Calculated properties

With r²SCAN, we obtain for Zn₂CdSe₃ (I2₁2₁2₁) a volume of 22.2 Å3/atom.
With PET-OMat-S (machine-learned potential), we obtain for BeAg₂PbSe₄ (I4̄) a bulk modulus B0 of 48 GPa.
With SCAN+rVV10, we obtain for PbAlBHfSe₆ (R3) a volume of 25.2 Å3/atom.
Calculations on chromium monogermanide (CrGe) (P2₁3) (+1% (001) biaxial strain) with rev-vdW-DF2+SOC yield a calculated energy gap of 0.00 eV.
With PET-MAD-S 1.6 (machine-learned potential), we obtain for MgCdZn₂ (I4/mmm) (same cell size and shape as MgAuZn₂) (remark: without LO-TO splitting) a highest optical phonon frequency at Γ of 280 cm^-1.
Calculations on YGa₆AlN₈ (P4̄2m) with r²SCAN yield a volume of 12.0 Å3/atom.
With r²SCAN, we obtain for nitinol (TiNi) (P4/nmm) a density of 6.581 g/cm3, an avg. NN distance rNN of 2.482 Å, an a of 3.087 Å, a lattice parameter c of 5.643 Å and a mean distance between the titanium site and the 14 closest atoms of 2.811 Å. As measured, TiNi (phase not stated) has a density of 6.45 g/cm³ (near-equiatomic alloy).
Calculations on BaO3 (Aea2) with mBJ yield an electron band mass of 1.32 m_e.
With MACE-MPA-0 (machine-learned potential), we obtain for YAl2 (P6/mmm) a ΔEf of -0.51 eV atom⁻¹. Measurements on YAl2 (Fd-3m) find a formation enthalpy of -160.4 kJ/mol, or -0.5542 eV/atom (Calvet calorimetry).
Calculations on HfPb₂ (Cmcm) with DFT-LDA yield a volume of 23.9 Å3/atom.
With r²SCAN, we obtain for TiAlO₃ (R3̄) (same cell size and shape as TiRuO₃) a DOS near EF (about ±0.2 eV) of 0.263 states/eV per atom, a spin polarisation near the Fermi level of 100 % and a max. atomic spin moment ms of 0.763 μ_B.
Calculations on layered perovskite K₂SrTa₂O₇ with r²SCAN yield a lowest optical-branch frequency at the BZ center (negative for an imaginary mode) of 67.62 cm^-1, an orientationally averaged electronic relative permittivity εr,∞ of 3.836, a long-wavelength index of refraction (isotropic average) of 1.959 and a Δn (ne − no) of -0.111.
Calculations on Fe₃Sn (Immm) with GGA-PBEsol yield a DOS near EF (about ±0.4 eV) of 0.899 states/eV per atom, a spin polarisation near the Fermi level of -35.07 % and a max. atomic spin moment ms of 2.599 μ_B. Experiment gives Fe3Sn (P63/mmc) an ordered moment of 2.27 μB (single crystal, for Fe, 2 K, SQUID saturation magnetisation per Fe).
With HSE, we obtain for KHg2InSe4 (I222) a lowest optical-branch frequency at the BZ center (negative for an imaginary mode) of 30.13 cm^-1.
Calculations on CuHg₂GaS₄ (I4̄) with r²SCAN yield a ΔEf of -0.48 eV atom⁻¹.
Calculations on HfZrNi₄ (F4̄3m) with HSEsol yield a DOS near EF (about ±0.2 eV) of 0.467 states/eV per atom.